Computed values

crystal; space group; method; remark; highest-frequency Γ mode without LO–TO splitting [1/cm]; observed
B1 SrO; -; B3LYP; without LO-TO splitting; 201; highest zone-centre phonon 224 cm⁻¹
Mn3O4; I41/amd; RPBE; without LO-TO splitting; 572; highest zone-centre phonon 660 cm⁻¹ (tetragonal spinel, single crystal, 300 K, Raman scattering)